DFT results

Formula & Symmetry & System & measured & Functional & Remark & Result \\
\hline
MoAs₂ & C2/m & (0 1 0)-oriented surface, 4.9 Å thin film & - & r²SCAN & - & density of states N(E) averaged over approximately E_F ± 0.2 eV 0.591 states/eV per atom \\
LiCu₃ZrSe₄ & P4̄3m & - & - & TM & - & ΔH_f -0.66 eV atom⁻¹ \\
Zr₂Al₂Si₂C₅ & R3̄m & germanium at the carbon position (4-fold site), sublattice concentration 1/15 & - & LDA & - & density of states N(E) averaged over approximately E_F ± 0.4 eV 0.199 states/eV per atom \\
TaFe₂Pt & I4̄m2 & (1 0 0)-oriented surface, 3.7 Å thin film & - & HSE & - & calculated VBM–CBM gap 0.00 eV \\
CaCu₃S₃ & R3̄ & magnesium at the calcium position, sublattice concentration 1/4 & - & LDA & - & density of states N(E) averaged over approximately E_F ± 0.4 eV 0.587 states/eV per atom \\
Sc₂Ti₂Sn₂O & I4/mmm & (1 0 0)-oriented surface, 4.1 Å thin film & - & r²SCAN & - & density of states N(E) averaged over approximately E_F ± 0.2 eV 1.002 states/eV per atom \\
Mg₂Sc₂Pd₅Pt₇ & I4̄2m & - & - & r2SCAN+SOC & - & density of states N(E) averaged over approximately E_F ± 0.4 eV 0.766 states/eV per atom \\
LiLuSTe & P3m1 & Cl substituting for Te, 1 in 9 & - & r2SCAN+D3(BJ) & doubtful: the moment doesn't fit the electron count, so bands are partly filled on this k-mesh & M_tot per cell 0.750 μ_B; maximum site-projected spin moment 0.035 μ_B \\
AgCd2AlSe4 & I-42m & neutral Se vacancy, 32-atom cell & - & r²SCAN & - & average nearest-neighbor outward relaxation at the defect site -0.608 Å; maximum host-atom displacement 1.604 Å \\
hcp Ag & P63/mmc & (10-11) surface, 4.4 Å film & Ag (Fm-3m): mean surface energy = 1.14 J/m² (crystal-vapor) & BLYP & doubtful: it includes the strain energy of another functional's geometry & surface energy γ 0.53 J m⁻² \\
geikielite (MgTiO3) & R-3 & Sn substituting for Ti, 1 in 8 & - & SevenNet-l3i5 (machine-learned potential) & - & substitution energy E_sub 4.76 eV \\
PdAuCuSn₄ & P2/m & - & - & HSE & - & atomic volume 21.8 Å³/atom \\
Pt5Sn2 & P4/mmm & - & - & GGA-PBEsol & - & C33 253.7 GPa; C44 82.19 GPa; ν (Hill average) 0.346 \\
VF₃ & Pm3̄m & neutral vanadium monovacancy, 32 atoms per supercell & - & r2SCAN+D3(BJ) & - & density of states N(E) averaged over approximately E_F ± 0.4 eV 0.313 states/eV per atom; spin polarization around the Fermi energy 100 %; M_tot per cell 11 μ_B; maximum site-projected spin moment 1.735 μ_B \\
Ta6MoC7 & C2/m & neutral C vacancy (site 3 of 4), 42-atom cell & - & HSE & - & density of states N(E) averaged over approximately E_F ± 0.4 eV 0.266 states/eV per atom \\
Hf₂SnSSe₅ & Cm & bismuth at the selenium position (site 3 of 3), sublattice concentration 1/30 & - & r2SCAN+D3(BJ) & doubtful & substitution energy E_sub 2.02 eV \\
rock-salt ZnO & Fm-3m & Zr substituting for Zn, 1 in 27 & undoped ZnO (adamantine, P63mc): band gap = 3.3 eV (300 K) & r2SCAN+rVV10 & - & calculated max. energy gap near E_F 1.494 eV; calculated HOMO-LUMO energy gap ΔE_HL 0.000 eV \\
Cs2VF4 & I4/mmm & (001) surface, 14.6 Å film & - & r2SCAN+D3(BJ)-ATM & not the ground state & maximum site-projected spin moment 2.409 μ_B \\
A15 Nb3Sn & Pm-3n & In substituting for Nb, 1 in 24 & - & HSE & - & density of states N(E) averaged over approximately E_F ± 0.4 eV 0.681 states/eV per atom \\
CoPt₅ & P4/mmm & (1 0 1)-oriented surface, 10.6 Å thin film & - & GGA-PBEsol & - & magnetic moment 0.51 μ_B/atom \\
TiTe₄ & P4/mcc & (1 1 0)-oriented surface, 13.7 Å thin film & - & WC & doubtful: it includes the strain energy of another functional's geometry & surface energy γ 0.29 J m⁻² \\
Cr₃GaC₂ & P6₃/mmc & neutral carbon monovacancy, 48-atom cell, chemical potentials of the pure elements & - & BEEF-vdW & doubtful: it includes the strain energy of another functional's geometry & formation energy E_f 0.68 eV \\
MnPtCu2 & I4/mmm & (100) surface, 5.5 Å film & - & HSE & - & density of states N(E) averaged over approximately E_F ± 0.2 eV 0.335 states/eV per atom; spin polarization around the Fermi energy -11.78 %; maximum site-projected spin moment 4.548 μ_B \\
WPt₃Ni & - & slab cut parallel to the (010) plane, film thickness ~14 Å, plane indexed on the ordered lattice, Au replacing the outermost Pt atoms & - & HSE & - & density of states N(E) averaged over approximately E_F ± 0.2 eV 0.560 states/eV per atom \\
LaScO₃ & R3c & - & LaScO3 (Pnma): band gap = 6.0 eV (onset of optical conductivity) & HSE & - & calculated VBM–CBM gap 5.99 eV \\
Y4AgZn & P4/mmm & (110) surface, 10.0 Å film & - & PET-OMAD-S (machine-learned potential) & - & surface energy γ 0.93 J m⁻² \\
In₆AlP₂As₅ & Cm & neutral aluminum antisite on the phosphorus site (next to 4 In), 42-atom cell, chemical potentials of the pure elements & - & r2SCAN+D4 & - & formation energy E_f 2.86 eV \\
scheelite-type ScVO₄ & I4₁/a & ruthenium at the scandium position, sublattice concentration 1/10 & - & r²SCAN & - & substitution energy E_sub 8.91 eV \\
MgY₂Te₄ & I4₁/amd & - & - & vdW-DF-C09 & - & calculated max. energy gap near E_F 0.515 eV; calculated HOMO-LUMO energy gap ΔE_HL 0.515 eV \\
6R-TaSe₂ & - & tin at the selenium position (site 4 of 4), x_Sn = 25% & - & mTASK & - & density of states N(E) averaged over approximately E_F ± 0.4 eV 0.428 states/eV per atom \\
MnNi2Zn & I4/mmm & (100) surface, 3.7 Å film & - & HSE12s & - & magnetic moment 1.51 μ_B/atom \\
BiRhBr₆ & - & neutral rhodium monovacancy in a sheet, 32 atoms per supercell & - & HSE03 & - & electron affinity χ 6.83 eV \\